Calculated properties

1. TiSSe in P-3m1, trigonal: MACE-MPA-0 (machine-learned potential) (remark: doubtful: it includes the strain energy of another functional's geometry) formation energy -1.1 eV per atom
2. CdO (cadmium monoxide), atomically thin sheet, in the SnO lattice: HSE electron affinity 4.5 eV
3. Ge2SSe in R-3m, rhombohedral: GGA-PBEsol density 5.254 g/cm³, mean distance to the nearest neighbour 2.706 Å, lattice constant a 3.857 Å, lattice constant c 18.86 Å, mean distance from the Ge site to its 6 nearest neighbours 2.726 Å
4. CsNaGe2Br6 in Pm, monoclinic: PET-OMAD-S (machine-learned potential) volume 33 Å³ per atom
5. CdZnSe2 in R3m, rhombohedral: GLLB-SC calculated smallest direct gap 1.575 eV; vs observed: CdZnSe2 (alloy, F-43m): band gap = 2.1 eV (experimental value quoted from Adachi's 2009 compilation)
6. MgZnSn2O6 in R3, rhombohedral: SevenNet-l3i5 (machine-learned potential) volume 12 Å³ per atom
7. Y2GeSiO7 in Cm, monoclinic: r²SCAN (remark: doubtful) hole mass (harmonic mean over directions) 3.109 m_e
8. PbZnSe2 in P3m1, trigonal, in the PbCdSe2 lattice: GLLB-SC calculated band gap 1.9 eV
9. SnGeTe2, atomically thin sheet, isotropic in-plane strain of +4%: GGA-PBEsol (remark: doubtful) electron affinity 3.5 eV
10. LaCuOS (lanthanum copper oxysulfide) in P4/nmm, tetragonal: GGA-PBEsol volume 16 Å³ per atom; vs observed: volume = 17.00 Å³/atom (diffraction)
11. HfPtSe4 in P2/m, monoclinic: PET-OMAD-S+D3(BJ) (machine-learned potential) formation energy -0.7 eV per atom
12. cubic SrTiO3 in Pm-3m, at 4 GPa: rigid-ion Morse (force field) volume 12 Å³ per atom; vs observed: SrTiO3 (Pm-3m) at ambient pressure: volume = 11.85 Å³/atom (diffraction)
13. Ta2Nb5P7 in C2/m: GGA-PBEsol formation energy -0.7 eV per atom
14. GeHf2O6 in C222, orthorhombic: r²SCAN (remark: doubtful: it includes the strain energy of another functional's geometry) formation energy -2.9 eV per atom
15. HfZr2TiO8 in Pm, monoclinic, (100) biaxial strain, ε = -1.5%: GGA-PBEsol (remark: doubtful) hole mass (harmonic mean over directions) 1.397 m_e
16. Sn3As4 in P63/m: GGA-PBE volume 34 Å³ per atom
17. Ta3Ru2Rh2Co5 in Pmm2, orthorhombic, (001) biaxial strain, ε = +1.5%: GGA-PBE longest distance from Rh to its first shell of neighbours 2.704 Å, strain normal to the (001) plane -1.589 %
18. TiSiC2 in P6_3mc, hexagonal: r²SCAN (remark: doubtful) electron effective mass 0.58 electron masses
19. tetragonal LiH2N, P = 4 GPa: GLLB-SC hole mass (harmonic mean over directions) 3.357 m_e
20. K3Cl2I in P-6m2, hexagonal, P = 2 GPa: GW (G0W0@LDA) calculated band gap 5.6 eV
21. 1T'-TaTe2 in C2/m: PBE+D3(BJ) density of states within about 0.2 eV of the Fermi level 0.355 states/eV per atom
22. Ge3SiO8 in C2, -1.6% biaxial strain in the (010) plane: r²SCAN electron effective mass 0.50 electron masses
23. MnZnTi2O6 in R3, rhombohedral: rigid-ion Morse (force field) shear modulus (Hill average) 70.45 GPa, Young's modulus (Hill average) 183.0 GPa, elastic constant C11 310.7 GPa, elastic constant C12 121.7 GPa, elastic constant C13 71.69 GPa, elastic constant C33 239.1 GPa
24. MgGeN2 (magnesium germanium nitride) in P3m1, trigonal, (0001) biaxial strain, ε = +1%: r²SCAN volume 12 Å³ per atom
25. Al4Te2SeS in P3m1, trigonal: PET-OMAD-S+D3(BJ) (machine-learned potential) elastic constant C44 15.48 GPa, Poisson's ratio (Hill average) 0.234
26. In2GaP3 in I-4m2, tetragonal, in the In2GaAs3 lattice: PW91 calculated smallest direct gap 0.160 eV
27. Sr4ZrO6 in R-3c, rhombohedral: rigid-ion Morse (force field) bulk modulus 73 GPa
28. fcc iridium in Fm-3m, cubic: GGA-PBE density of states within about 0.2 eV of the Fermi level 0.948 states/eV per atom, mean Fermi velocity 7.665 10⁵ m/s, Drude plasma energy (mean over directions) 10.46 eV, resistivity times mean free path, ρλ (mean over directions) 3.728 10⁻¹⁶ Ω m²; vs observed: Ir (Fm-3m): product of resistivity and mean free path = 3.8 10⁻¹⁶ Ω m² (film, 295 K, by Fuchs' model, Fuchs-Sondheimer fit of resistivity against thickness)
29. MgReSbBi in I4/mmm, tetragonal: PW91 (remark: doubtful) density of states within about 0.2 eV of the Fermi level 0.801 states/eV per atom
30. AgCu2Au in P3m1, -2.4% biaxial strain in the (10-10) plane: LDA density of states within about 0.2 eV of the Fermi level 0.279 states/eV per atom, mean Fermi velocity 11.66 10⁵ m/s
31. GeSi3C4 in Pmm2, orthorhombic: GFN1-xTB (tight binding) calculated band gap 2.1 eV
32. CdHg3STe3 in Pmm2, orthorhombic: GGA-PBE (remark: without LO-TO splitting) highest zone-center phonon 214 cm⁻¹